- KAuSe2O8 (P-1): HSE06+BSE binding energy of the lowest direct exciton 2.670 eV, energy of the lowest bright exciton 2.679 eV, onset of strong absorption (10 per μm) 2.574 eV
- C7H5P (Pc), uniaxial ε_[010] = +1%, ε⊥ = 0: HSE06+BSE (remark: doubtful: the cell may not be fully relaxed) binding energy of the lowest direct exciton 1.693 eV
- CIN (Pmmn): HSE06+BSE binding energy of the lowest direct exciton 1.853 eV, refractive index at 589 nm with excitons 1.945
- C2HgN2O2 (Cmce), at 4.5 GPa: HSE06+BSE binding energy of the lowest direct exciton 1.157 eV, refractive index at 589 nm with excitons 2.037
- β-lithium phosphate (Pmn2_1), [100] axis strained uniaxially by -3%: G0W0+BSE binding energy of the lowest direct exciton 1.318 eV, refractive index at 589 nm with excitons 1.608 [measured: unstrained Li3PO4 (Pmn21): refractive index = 1.55 (at 589 nm, least principal value, optical mineralogy)]
- CaY2ZrO6 (R3), +2.25% shear deformation between [0001] and [11-20]: HSE06+BSE binding energy of the lowest direct exciton 1.069 eV, energy of the lowest bright exciton 5.473 eV, refractive index at 589 nm with excitons 2.060
- Si2H4O2SSe (Pc), at 1 GPa: HSE06+BSE binding energy of the lowest direct exciton 1.377 eV, energy of the lowest bright exciton 3.821 eV, refractive index at 589 nm with excitons 2.212
- lanthanum tantalate (Cmc2_1): HSE06+BSE (remark: doubtful) binding energy of the lowest direct exciton 0.408 eV, refractive index at 589 nm with excitons 2.252